Calculated properties

Within optB88-vdW, Ag3LiCl4 in P-43m (remark: without LO-TO splitting) is found to have a highest optical phonon frequency at Γ of 362 cm^-1.
In experiments on TeO2 (P43212), the highest zone-centre phonon is 786 cm⁻¹ (single crystal, 85 K, Raman scattering). rutile tellurium(IV) oxide was studied in MACE-MPA-0 (machine-learned potential) (remark: without LO-TO splitting), where its highest optical phonon frequency at Γ equals 503 cm^-1.
In2SbI in P63mc ((0001) in-plane biaxial strain of +2%, no out-of-plane cell relaxation) was studied in PBE+D3(BJ) (remark: without LO-TO splitting), where its highest optical phonon frequency at Γ equals 173 cm^-1.
In experiments on SrF2 (fluorite, Fm-3m) at ambient pressure, the highest zone-centre phonon is 383 cm⁻¹ (300 K). fluorite-type strontium difluoride (under an applied pressure of 8 GPa) was studied in PBE+D4 (remark: without LO-TO splitting), where its highest optical phonon frequency at Γ equals 325 cm^-1.
Within PET-OMat-S (machine-learned potential), Al3GaNi3Fe in P4mm (remark: without LO-TO splitting) is found to have a highest optical phonon frequency at Γ of 358 cm^-1.
Within GFN1-xTB (tight binding), omega-phase titanium ((11-20)-plane biaxial strain: +1.6%) (remark: without LO-TO splitting) is found to have a highest optical phonon frequency at Γ of 279 cm^-1.
When Cs3Sb2Br9 (P-3m1) is measured, the highest zone-centre phonon is 210 cm⁻¹ (layered vacancy-ordered perovskite, powder, 300 K, Raman spectroscopy). Within MACE-MPA-0+D3(BJ) (machine-learned potential), trigonal caesium antimony bromide (remark: without LO-TO splitting) is found to have a highest optical phonon frequency at Γ of 213 cm^-1.
MgAl3B8 in Pmmm (+3.6% biaxial strain in the (001) plane, other dimensions held) was studied in PET-MAD-S 1.6 (machine-learned potential) (remark: without LO-TO splitting), where its highest optical phonon frequency at Γ equals 874 cm^-1.